{"formula": "C10H6Te2", "sg": "P-1", "case": "-3.6% biaxial strain in the (001) plane, other dimensions held", "xc": "r2SCAN+D4+SOC", "conduction-band effective mass [m₀]": 1.60}
{"formula": "Al1 Ni3 Pd3 Pt1", "sg": "C2/c, no. 15", "xc": "r2SCAN meta-GGA", "remark": "doubtful", "ΔEf [eV/atom]": -0.3}
{"formula": "ilmenite-type ZnGeO3", "xc": "HSE06 hybrid DFT", "threshold energy for strong absorption (10 per micrometer) [eV]": 5.587, "589 nm reflectivity [%]": 9.711, "refractive index at a wavelength of 589 nm": 1.905, "k at 589 nm": 0.000, "refractive index at a wavelength of 193 nm": 2.170, "k at 193 nm": 0.251}
{"formula": "Cd2 Mg1 Pd5", "sg": "I4/mmm, no. 139", "xc": "GAM", "remark": "doubtful: it relaxed to a cell whose proportions differ from the given one's by over 8%", "ΔEf [eV/atom]": -0.5}
{"formula": "Bi1 Cd1 F1 O2", "sg": "P2_1/m, no. 11", "xc": "HSE06+BSE", "exciton binding energy (lowest direct state) [eV]": 0.525, "spectral position of the lowest-energy bright exciton [eV]": 3.494, "real part of the complex refractive index at 589 nm with excitonic effects": 2.186}
{"formula": "TaN", "sg": "P63mc", "xc": "DFT-LDA", "remark": "doubtful: it includes the strain energy of another functional's geometry", "total energy with respect to the WC structure type [meV/atom]": 470.9}
{"formula": "Ag1 Hg1 K1 S2", "sg": "C2/m, no. 12", "case": "biaxial ε∥ = +1.5%, (010) plane", "xc": "evGW@r2SCAN", "theoretical direct gap Eg,dir [eV]": 1.138}
{"formula": "Cu2 Ge1 Se3", "sg": "Cc, no. 9", "case": "+1% uniaxial deformation along [100]", "experiment": "unstrained Cu2 Ge1 Se3 (Cc): volume 21.48 Å³/atom (293 K, diffraction)", "xc": "DFT (PBEsol)", "mean atomic volume [A^3/atom]": 21}
{"formula": "CdZn5SSe5", "sg": "P3m1", "xc": "r2SCAN0", "theoretical direct gap Eg,dir [eV]": 3.310}
{"formula": "Al1 Fe2 Hf1", "sg": "P4/mmm, no. 123", "case": "P4/mmm atomic arrangement with 67% mixed pairs", "xc": "DFT (PBEsol)", "mean atomic volume [A^3/atom]": 13}
{"formula": "RhSi4O10", "sg": "P4/ncc", "xc": "rVV10", "total magnetic moment per atom [μB/atom]": 0.2}
{"formula": "C8H6N2S6", "sg": "P21/c", "case": "at 1.5 GPa", "experiment": "C8H6N2S6 (P21/c) at ambient pressure: volume 13.60 Å³/atom (150 K, diffraction)", "xc": "rVV10", "mean atomic volume [A^3/atom]": 12}